According to DFT-PBEsol, ZnCdSeTe (P3m1) (-4.5% biaxial strain parallel to (0001)) (remark: without LO-TO splitting) has a maximum zone-center phonon frequency (no LO-TO splitting) of 233 cm^-1. According to DFT-r2SCAN, RbSrMg4 (F-43m) has an incompressibility of 21 GPa. According to PET-OMAD-S+D3(BJ) (machine-learned potential), NaScTe2 (R3m) has an E_form of -1.07 eV/atom. According to DFT-r2SCAN, Pd2Co3La (Cmmm) (uniaxial [010] strain of -1%) has an electronic density of states near the Fermi level (within about 0.2 eV) of 0.856 states/eV per atom, a near-E_F spin polarization of -67.71 %, a maximum local spin moment of 1.915 μB, an E(ε) − E(0) of 0.649 meV per atom and a σ_uniaxial (tensile > 0) of -0.962 GPa. According to DFT-r2SCAN, Ti3Ta2NbV3Ru3 (Cmm2) has a theoretical bandgap energy of 0.00 eV. At the DFT-PBEsol level, Ni4Fe (Immm) (+1.5% biaxial strain parallel to (100)) shows a net magnetization of 1.03 Bohr magnetons per atom. Experiment gives unstrained Fe0.2Ni0.8 (alloy, Fm-3m) a saturation moment per atom of 1.06 μB (magnetization below 5 K). At the r2SCAN0 level, Sr3BN3 (P4/mmm) shows a theoretical bandgap energy of 2.26 eV. According to PET-OMat-S (machine-learned potential), HgMgTe2 (Pmn21) has an E_form of -0.51 eV/atom. At the DFT-PBEsol level, GaNiFeMn (F-43m) (under 10 GPa pressure) shows a net magnetization of 1.00 Bohr magnetons per atom. Experimentally, GaNiFeMn (F-43m) at ambient pressure has a saturation moment per atom of 0.8625 μB (5 K, SQUID magnetometry). At the DFT-PBEsol level, AgBSe2 (Cc) (under 4 GPa pressure) (remark: without LO-TO splitting) shows a maximum zone-center phonon frequency (no LO-TO splitting) of 808 cm^-1. According to DFT-r2SCAN, Ga6AuLa (P4/mmm) (under 10 GPa pressure) has a lowest optical-branch frequency at the BZ center (negative for an imaginary mode) of 49.93 cm^-1. At the DFT-r2SCAN level, Al2SrC2 (P-3m1) (-1% biaxial strain parallel to (0001)) shows a lowest optical-branch frequency at the BZ center (negative for an imaginary mode) of 144.6 cm^-1, an orientation-averaged phonon thermal conductivity at 300 K of 23.14 W/(m K), a lattice contribution to the thermal conductivity normal to the c axis at 300 K of 27.13 W/(m K), a c-axis lattice thermal conductivity at 300 K of 15.14 W/(m K) and an average lattice thermal conductivity of the isotopically pure crystal at 300 K of 23.34 W/(m K). At the HISS level, Pt5PdGe3 (Amm2) shows an electronic density of states near the Fermi level (within about 0.4 eV) of 0.157 states/eV per atom. According to DFT-r2SCAN, Cu4RhTi (F-43m) has a lattice parameter along the a axis of 6.693 Å, a crystallographic density D_x of 8.971 g/cm3 and an average nearest-neighbor distance of 2.501 Å. According to DFT (LDA), IrRuY (Imma) (+3% biaxial strain parallel to (001)) has a theoretical bandgap energy of 0.00 eV. According to AM05, TaSi2C3 (P3m1) has an electronic density of states near the Fermi level (within about 0.2 eV) of 0.395 states/eV per atom.